First-principles data

[r2SCAN] AlAg₄ (No. 87): density of states within about 0.4 eV of the Fermi energy = 0.263 states/eV per atom, largest normal-mode wavenumber at the simulation cell's Brillouin-zone center = 240.9 cm⁻¹
[HSE06] Nb₅Ge (No. 10): mean atomic volume = 17 Å³/atom
[HSE06] Pd₈CuCo (No. 65): calculated band gap = 0.0 eV
[PET-OMAD-S (machine-learned potential)] CsIO3 (R3m), on the lattice of RbIO3: lowest zone-centre optic mode frequency (negative when imaginary) = 98.83 cm⁻¹
[r2SCAN] AuSnBi (F-43m) (remark: without LO-TO splitting): highest phonon wavenumber at q = 0 (without LO–TO splitting) = 88 cm⁻¹
[PBEsol] Hg6S2SeTe3 (P3m1): C44 = 11.73 GPa, Poisson's ratio (Voigt–Reuss–Hill average) = 0.368, longitudinal sound velocity v_l (polycrystalline) = 2.873 km/s, transverse elastic wave velocity in the polycrystal = 1.315 km/s, Debye temperature from elastic wave velocities = 141.4 K
[r2SCAN] wurtzite ZnO (P63mc): lowest zone-centre optic mode frequency (negative when imaginary) = 92.09 cm⁻¹
[HSE06] Co4CuAgAl2 (Cmmm), +4.5% biaxial strain in the (001) plane (remark: doubtful: the run may have ended in a false, metastable or unconverged electronic or spin state): lowest zone-centre optic mode frequency (negative when imaginary) = -1066 cm⁻¹
[LDA] GaPt₂V (No. 225): lowest zone-centre optic mode frequency (negative when imaginary) = 38.00 cm⁻¹
[HSE06] AuCuDy₂ (No. 225), +1.5% shear strain between [110] and [001]: calculated band gap = 0.0 eV
[PBEsol] Bi₆Ca₄O₁₃ (No. 38), at 15 GPa: lowest zone-centre optic mode frequency (negative when imaginary) = 57.38 cm⁻¹
[r2SCAN] CuAg₂Sr (No. 160): in-plane ρ_0 × λ (⊥ c) = 13.10 10⁻¹⁶ Ω m², ρ_0 × λ (∥ c) = 21.94 10⁻¹⁶ Ω m²
[PBEsol] K4H3F (I4/mmm): K_0 = 18 GPa
[HSE06] ordered Ga₂Se₂.₅S₀.₅ (No. 8): mean S–neighbor distance (2 nearest neighbors) = 2.342 Å, mean Se–neighbor distance (2 nearest neighbors) = 2.403 Å
[r2SCAN] Ag2CdSiTe4 (I-42m): mean atomic volume = 32 Å³/atom
[HSE06] RuWTi₄ (No. 123) (remark: doubtful: it includes the strain energy of another functional's geometry): ΔH_f = -0.2 eV atom⁻¹
[r2SCAN] PtIrNiCr (No. 47): ΔH_f = -0.2 eV atom⁻¹
[PET-OMat-S (machine-learned potential)] ordered Sn₀.₁₂₅Ge₀.₆₂₅Si₀.₂₅ (No. 35), +4.5% biaxial strain in the (001) plane, other dimensions held: lowest zone-centre optic mode frequency (negative when imaginary) = 71.75 cm⁻¹
[LDA] Si5C (P3m1), -0.8% biaxial strain in the (0001) plane: mean atomic volume = 16 Å³/atom
[r2SCAN] Cu₂PdHf₂ (No. 139): mean atomic volume = 16 Å³/atom
[r2SCAN] perovskite potassium trifluoromagnesate (No. 221), +1.12% shear strain between [001] and [110]: E_strained − E_unstrained = 0.275 meV atom⁻¹, shearing stress (τ) = 0.580 GPa
[SevenNet-0 (machine-learned potential)] Ga₃CuSr₂ (No. 187): K_0 = 35 GPa
[HSE06] Sc₂S₃ (discandium trisulfide) (No. 148): calculated band gap = 2.4 eV [experiment: Sc2S3 (Fddd): band gap 2.8 eV]
[r2SCAN] NbV (No. 65): K_0 = 177 GPa [experiment: NbV (alloy, Im-3m): bulk modulus 153.8 GPa (from elastic constants measured by in-situ neutron diffraction)]
[r²SCAN+rVV10] MoHgInF6 (P312), on the lattice of MoZnInF6: total magnetic moment per atom = 0.3 μB per atom
[r²SCAN+SOC] ordered HgSi₀.₂₅Ge₀.₇₅Te (No. 156), -1.5% biaxial strain in the (0001) plane (remark: doubtful): E_strained − E_unstrained = 1.316 meV atom⁻¹
[HSE06] Rb2Cs2OBr2 (I4/mmm): density = 3.484 g cm⁻³, mean NN distance = 2.971 Å, unit cell dimension a = 5.796 Å, avg. NN distance at the Cs site (2 neighbors) = 2.898 Å
[HSE06] InMnGaF6 (P312): max. atomic spin moment m_s = 4.478 μB
[r2SCAN] PdAuCoSn2 (P3m1): ΔH_f = -0.1 eV atom⁻¹
[r2SCAN] Ru₅Re₃ (No. 187): density = 15.84 g cm⁻³, mean NN distance = 2.657 Å, unit cell dimension a = 2.730 Å, unit-cell parameter c = 17.28 Å, avg. NN distance at the Re site (12 neighbors) = 2.703 Å
[PBEsol+D3(BJ)] ordered Zn₀.₅Cd₀.₅O₂ (No. 14): longitudinal sound velocity v_l (polycrystalline) = 6.030 km/s, transverse elastic wave velocity in the polycrystal = 2.884 km/s, Debye temperature from elastic wave velocities = 438.1 K
[r2SCAN] Cs2Rb2BeAsP (R3m), +2.25% biaxial strain in the (0001) plane (remark: doubtful): mean clamped-ion dielectric constant = 4.327, static refractive index n(0) averaged over directions = 2.080